* TaTi3C2Ge2 (Pmm2), -1.6% uniaxial strain along [001]: r2SCAN a 3.062 Å, lattice parameter b 5.773 Å, lattice parameter c 6.411 Å, volumetric mass density 7.238 g/cm³, average nearest-neighbor distance ⟨dNN⟩ 2.299 Å, min. Ta–1NN distance 2.234 Å
* Ag4CuNiSn2 (No. 6), uniaxially strained by -1% along [100]: r2SCAN a 5.185 Å, lattice parameter b 4.540 Å, lattice parameter c 5.805 Å, volumetric mass density 9.630 g/cm³, average nearest-neighbor distance ⟨dNN⟩ 2.700 Å, min. Cu–1NN distance 2.668 Å
* SbNO2F6 (Cmmm): HSE06+D3 a 6.856 Å, lattice parameter c 5.627 Å, volumetric mass density 3.288 g/cm³, average nearest-neighbor distance ⟨dNN⟩ 1.662 Å, min. Sb–1NN distance 1.887 Å, longest Sb bond length in the first coordination shell 1.899 Å [experiment: a = 6.812, b = 7.352, c = 5.566 Å (150 K, X-ray diffraction, on the paper's own axes)]
* BiAs7S12 (No. 6), (010)-plane biaxial strain: -0.8%: r2SCAN+D3(BJ) a 10.91 Å, lattice parameter b 3.596 Å, lattice parameter c 11.26 Å, volumetric mass density 4.203 g/cm³, average nearest-neighbor distance ⟨dNN⟩ 2.317 Å, min. As–1NN distance 2.251 Å